formula & space group & case & functional & remark & result & experiment \\
\hline
Sc$_2$AgGa$_2$ & #127 & (100) surface, 10.1 Å thick & optB88-vdW & doubtful: it includes the strain energy of another functional's geometry & surface formation energy 1.60 J/m^2 & - \\
In$_3$AlAs$_2$Sb$_2$ & #5 & aluminum-site zinc, on 1 of 5 sublattice sites & DFT-r2SCAN & - & energy of substitution 0.79 eV & - \\
In$_2$AlTe$_4$ & #121 & (101) surface, 11.3 Å thick & DFT-PBEsol & - & density of states N(E) averaged over approximately E$_F$ ± 0.2 eV 0.344 states/eV per atom & - \\
RbBa$_2$TaO$_5$ & #71 & (100) surface, 8.1 Å thick & DFT-HSE06 & - & E$_{vac}$ − E$_{VBM}$ 4.27 eV & - \\
Hg2ZnS3 & Cmc21 & (010) surface, 10.5 Å film & DFT-PBEsol & - & electron affinity 4.77 eV & - \\
TiAlV2C4 & C2/m & (010) surface, 5.9 Å film & DFT-r2SCAN & - & density of states N(E) averaged over approximately E$_F$ ± 0.2 eV 0.384 states/eV per atom & - \\
SrRhAs & P63/mmc & La substituting for Sr, 1 in 8 & DFT-r2SCAN & - & density of states N(E) averaged over approximately E$_F$ ± 0.4 eV 0.750 states/eV per atom & - \\
Mg$_6$AuBi$_2$ & #189 & neutral bismuth antisite on the magnesium site (10-fold site), simulation box of 27 atoms & DFT-HSE06 & - & density of states N(E) averaged over approximately E$_F$ ± 0.4 eV 0.216 states/eV per atom & - \\
La$_3$RuSn & #11 & - & DFT-HSE06 & doubtful: it includes the strain energy of another functional's geometry & formation energy per atom -0.57 eV atom⁻¹ & - \\
TlCuSe & #129 & free-standing 2D crystal, number of layers: 1 & r2SCAN+rVV10 & - & mean nearest-neighbour distance 2.719 Å & - \\
CsPS$_3$ & #71 & sulfur-site antimony (5-fold site), on 1 of 18 sublattice sites & DFT-PBEsol & - & net spin magnetisation per cell 1 μ_B; maximum atom-resolved spin moment 0.274 μ_B & - \\
Y$_2$Al$_3$Si$_2$ & #12 & - & r2SCAN+SOC & - & V/N 19.0 Å3/atom & volume 19.11 Å³/atom (293 K, diffraction) \\
HgSe & P42/mnm & Cu substituting for Hg, 1 in 16 & DFT (LDA) & doubtful & net spin magnetisation per cell 0.000 μ_B; maximum atom-resolved spin moment 0.000 μ_B & - \\
TaAu$_5$ & #12 & (100) surface, 6.0 Å thick & DFT-PBEsol & - & work function φ 4.65 eV & - \\
ordered Ga$_{0.6}$Al$_{0.4}$As & #119 & gallium-site silicon (site 2 of 2), on 1 of 9 sublattice sites & DFT-HSE06 & doubtful: it includes the strain energy of another functional's geometry & energy of substitution 2.03 eV & - \\
RuIr$_8$ & #139 & (110) surface, 5.7 Å thick & DFT-PBEsol & - & work function φ 5.45 eV & - \\
HfGeSe & #129 & (100) surface, 3.7 Å thick & DFT-r2SCAN & doubtful & work function φ 4.48 eV & - \\
TiNi5Cu2 & I4/mmm & - & DFT-r2SCAN & - & a 3.597 Å; lattice constant c 13.79 Å; density 8.719 g cm⁻³; mean nearest-neighbour distance 2.483 Å; shortest interatomic distance 2.477 Å & - \\
AgS$_2$ & #205 & (001) surface, 12.2 Å thick & DFT-PBEsol & - & work function φ 5.18 eV & - \\
BaRhIrSn$_2$ & #119 & (100) surface, 6.7 Å thick & DFT-HSE06 & - & calculated electronic band gap 0.00 eV & - \\
BaTlSb & #186 & (11$\bar{2}$0) surface, 9.7 Å thick & DFT-r2SCAN & - & calculated electronic band gap 0.96 eV & - \\
BaCaPt3Cu & R3m & - & DFT-PBEsol & - & V/N 18.9 Å3/atom & - \\
VAu$_4$ & #69 & neutral interstitial hydrogen atom, 30-site supercell, μ_V at the V-rich limit & r2SCAN+D3(BJ)-ATM & doubtful: it includes the strain energy of another functional's geometry & formation energy 0.85 eV & - \\
Cs$_2$PbBr$_4$ & #12 & - & r2SCAN+D3(BJ) & - & directional harmonic mean hole mass ⟨1/m$_h$*⟩⁻¹ 2.167 m0 & - \\
Ru$_2$IrSi$_3$ & #123 & neutral iridium monovacancy, simulation box of 24 atoms & BEEF-vdW & - & density of states N(E) averaged over approximately E$_F$ ± 0.4 eV 0.290 states/eV per atom & - \\
ordered NbTe$_{0.5}$Se$_{2.5}$ & #6 & - & rev-vdW-DF2 & doubtful & NbTe$_3$–NbSe$_3$ mixing energy (P21/m endmembers as reference) 9.172 meV per atom & - \\
Co$_5$Pt$_2$ & #12 & (001) surface, 11.4 Å thick & DFT-r2SCAN & doubtful: it includes the strain energy of another functional's geometry & surface formation energy 2.03 J/m^2 & - \\
Ta$_2$MoGa$_2$ & #127 & - & BLYP & - & calculated electronic band gap 0.00 eV & - \\
RbMnCl$_3$ & #127 & - & DFT-r2SCAN & not the ground state & V/N 25.8 Å3/atom & - \\
SnGeSi$_4$ & #119 & neutral germanium antisite on the tin site, 30-site supercell, all Δμ = 0 relative to the elemental phases & r2SCAN+SOC & - & formation energy -0.40 eV & - \\
ScNiCu & #107 & (110) surface, 11.3 Å thick & DFT-r2SCAN & - & work function φ 3.64 eV & - \\
YSc$_3$Al$_4$ & #229 & - & DFT-r2SCAN & - & density of states N(E) averaged over approximately E$_F$ ± 0.4 eV 0.454 states/eV per atom; modulus of rigidity (Hill average) 43.20 GPa; polycrystalline Young's modulus (Hill) 108.7 GPa; YAl–ScAl mixing energy (Pm$\bar{3}$m endmembers as reference) 31.05 meV per atom; ν$_H$ 0.258 & - \\